First-principles data

Ir1 Mn1 Nb1 Ru1 (110) surface (No. 216), 8.7 Å film; DFT-HSE06; magnetic moment 1.1 μB/atom
Al3 Mn1 Si2 Zr3 (No. 189), neutral Mn-on-Si antisite defect, 27-atom cell, from the pure elements; PET-OMat-S (machine-learned potential); formation energy 1.9 eV
Al2 As4 In5 Sb3 (No. 8), neutral As-on-Sb antisite defect (next to 4 In), 28-atom cell, from the pure elements; MACE-MPA-0 (machine-learned potential); formation energy -0.3 eV
Ga1 Ni1 V4 (010) surface (No. 65), 12.4 Å film; HSE12 (remark: doubtful: it includes the strain energy of another functional's geometry); surface energy 3.9 J/m2
silica (SiO2) (No. 15), Nb-on-Si substitution (site 1 of 2), 1 in 18; RS-DDH; calculated gap between filled and empty levels 5.274 eV; net spin moment of the cell 1 μB; largest spin moment on one atom 0.504 μB
Pt2 S3 Se1 (No. 12), atomically thin sheet, 2 layers; rev-vdW-DF2; electron affinity 5.0 eV
Ir2 Sc3 Sn1 (101) surface (No. 123), 9.0 Å film; r2SCAN+D3(BJ)-ATM; density of states within about 0.2 eV of the Fermi level 0.518 states/eV per atom
Ti2GaN MAX phase, Ge-on-Ga substitution, 1 in 8; PET-OMAD-S (machine-learned potential); substitution energy -0.2 eV
Heusler MgNi2Sb; DFT-r2SCAN; formation energy -0.2 eV/atom
Ca3SbBr3 (Pm-3m), neutral Br-on-Sb antisite, 28-atom cell; r2SCAN+D4; net spin moment of the cell 0.077 μB; largest spin moment on one atom 0.003 μB
I6 In1 Na2 Y1 (No. 146), neutral Na-site vacancy (site 2 of 2), 30-atom cell, from the pure elements; MACE-MPA-0 (machine-learned potential); formation energy 2.1 eV
B2 Cu2 Hg3 Se8 Zn1 (No. 5); M05; calculated band gap 2.1 eV
Al1 Fe1 Ir1 Mn1 (No. 160), Zn-on-Ir substitution, 1 in 8; PBEsol+DMFT; largest lasting moment of a d shell in the paramagnet 3.069 μB; largest instantaneous moment of a d shell 3.332 μB
Al3 Ga1 P2 Sb2 (No. 8); DFT-r2SCAN; volume 25 Å³/atom
Ge2 Hf3 Si1 Ti3 (10-10) surface (No. 189), 12.1 Å film; DFT-r2SCAN; surface energy 2.4 J/m2
As1 Ni11 Si4 (No. 38), close pair; DFT-r2SCAN; density of states within about 0.4 eV of the Fermi level 0.648 states/eV per atom; interaction energy of the pair (negative for attraction) 0.200 eV
zinc-blende SiGe (F-43m), Be substituting for Si, 1 in 16; DFT-PBEsol; substitution energy 1.2 eV
Mo1 Ta1 (100) surface (No. 129), 8.0 Å film; DFT-r2SCAN; mean distance to the nearest neighbour 2.640 Å; distance between the film's outermost nuclei 6.316 Å; shortest distance between two atoms 2.529 Å
F6 Pb1 Zn1 (No. 148); PET-MAD-S 1.6 (machine-learned potential); volume 14 Å³/atom [expt.: volume = 13.86 Å³/atom (diffraction)]
NiZnAs (F-43m), Co substituting for Ni, 1 in 8; DFT-r2SCAN; substitution energy 0.7 eV
Hf1 N2 Sc1 (11-20) surface (No. 166), 9.5 Å film; DFT-PBEsol; surface energy 3.2 J/m2
gamma titanium aluminide, Ag-on-Al substitution, 1 in 16; optPBE-vdW; density of states within about 0.4 eV of the Fermi level 0.926 states/eV per atom
In3AlSe6 (Cm), Bi substituting for Se (site 2 of 6), 1 in 18; PET-OMat-S (machine-learned potential) (remark: doubtful: it includes the strain energy of another functional's geometry); substitution energy 1.3 eV
cubic aluminum nitride (No. 216), Mn-on-Al substitution, 1 in 27; r2SCAN+rVV10; net spin moment of the cell 4 μB; largest spin moment on one atom 3.372 μB